When FeCo2NiB2 in Fmm2 (-2% biaxial strain in the (100) plane) is calculated with GGA-PBEsol, the a is 4.254 Å, the unit cell dimension b is 6.910 Å, the c lattice constant is 6.811 Å, the crystal density is 8.427 g/cm^3, the mean distance to the closest neighbouring atom is 2.086 Å and the distance from boron to the closest atom in its first coordination shell is 2.078 Å.
When AlGa4BN6 in P3m1 is calculated with GGA-PBEsol, the cell volume per atom is 10.3 Å³/atom.
We ran Stillinger-Weber (force field) on Zn4SSe2Te in P3m1 and found that its Hill shear modulus is 34.45 GPa, its E_VRH is 91.01 GPa, its elastic stiffness constant C11 is 151.0 GPa, its elastic stiffness constant C12 is 72.43 GPa, its elastic stiffness constant C13 is 52.35 GPa and its elastic stiffness constant C33 is 117.3 GPa.
In the lab, unstrained Ga2O3 (C2/m) shows a volume of 10.44 Å³/atom (273 K, diffraction). We ran PET-OMAD-S (machine-learned potential) on α-gallium(III) oxide in R-3c (+0.5% biaxial strain in the (0001) plane) and found that its cell volume per atom is 9.8 Å³/atom.
When a nanosheet of Sb2S3 (antimony sulfide) (+2% biaxial strain in its plane) is calculated with r2SCAN+D4, the EA is 4.79 eV.
We ran PBE+U on Gd3LaB24 in P4/mmm and found that its cell volume per atom is 10.0 Å³/atom.
We ran GGA-PBEsol on CrS2 (chromium disulfide) in Fd-3m (+1.5% biaxial strain in the (001) plane) and found that its cell volume per atom is 17.0 Å³/atom.
When Zr2TiMoN4 in I-4m2 (+2% biaxial strain in the (001) plane, other dimensions held) is calculated with PET-OMAD-S (machine-learned potential), the strain energy Es is 16.32 meV/atom and the average in-plane stress (tensile positive) is 11.24 GPa.
We ran GGA-PBE on cubic perovskite lead metastannate in Pm-3m (remark: doubtful) and found that its harmonic mean of the directional hole effective masses is 1.495 m₀.
When HfSiP2Br2 in Pm (at 0.5 GPa) is calculated with r2SCAN+D3(BJ), the cell volume per atom is 25.3 Å³/atom.
We ran GGA-PBEsol on Rh6B2Sn5 in P-62m (+1.6% uniaxial strain along [11-20], other dimensions held) and found that its mean distance to the closest neighbouring atom is 2.387 Å, its distance from tin to the closest atom in its first coordination shell is 2.665 Å and its distance from Sn to its farthest first-shell neighbor is 2.889 Å.
We ran EAM (force field) on CoPtCu in I4mm and found that its cell volume per atom is 12.3 Å³/atom.
We ran GGA-PBEsol on delta-AuSn in P63/mmc (+2% uniaxial strain along [11-20]) and found that its DOS within ~0.2 eV of EF is 0.326 states/eV per atom, its mean Fermi speed is 11.30 10⁵ m/s and its longitudinal stress in uniaxial tension (+) or compression (−) is 0.656 GPa.
We ran r²SCAN on MgNiO2 in R-3m (remark: doubtful: it includes the strain energy of another functional's geometry) and found that its E_f is -2.11 eV per atom.
We ran PET-OMat-S+D3(BJ) (machine-learned potential) on HfSSe in P-3m1 (at 2 GPa) and found that its frequency of the lowest Γ-point optical mode (negative values denote imaginary frequencies) is 32.24 1/cm.
We ran MACE-MPA-0+D3(BJ) (machine-learned potential) on MgCd2ZnTe4 in Cm (remark: without LO-TO splitting) and found that its highest Γ-point phonon frequency is 249 1/cm.
We ran GGA-PBE on IrPt2NiAl4 in Pmm2 (remark: doubtful: it includes the strain energy of another functional's geometry) and found that its E_f is -0.81 eV per atom.
When Na2LiF3 in P-3m1 (-2% biaxial strain in the (0001) plane) is calculated with RPBE, the cell volume per atom is 11.9 Å³/atom.
When Li3TlTe3 in Pm-3m is calculated with GGA-PBEsol (remark: doubtful: it includes the strain energy of another functional's geometry), the E_f is -0.48 eV per atom.
When Pb2BiNbO6 in Amm2 is calculated with MACE-MPA-0 (machine-learned potential), the cell volume per atom is 17.6 Å³/atom.
We ran GGA-PBEsol on LaYSe3 in P3m1 and found that its elastic stiffness constant C13 is 49.60 GPa, its elastic stiffness constant C33 is 53.86 GPa, its elastic stiffness constant C44 is 36.16 GPa, its polycrystalline Poisson's ratio ν (Hill average) is 0.382, its polycrystalline longitudinal elastic wave velocity vl is 3.651 km s⁻¹ and its vt (polycrystal) is 1.595 km s⁻¹.
We ran PET-MAD-S 1.6 (machine-learned potential) on RhPd in R-3m (+2.25% biaxial strain in the (0001) plane) and found that its strain energy Es is 17.40 meV/atom and its average in-plane stress (tensile positive) is 8.235 GPa.
When Cs2CoTi2O6 in C222_1 is calculated with PBE+U, the a is 7.199 Å, the unit cell dimension b is 10.13 Å and the c lattice constant is 11.78 Å.
We ran GGA-PBE on Mg2Sn2STe3 in Pmmm (+3% biaxial strain in the (001) plane) and found that its DOS within ~0.2 eV of EF is 0.093 states/eV per atom.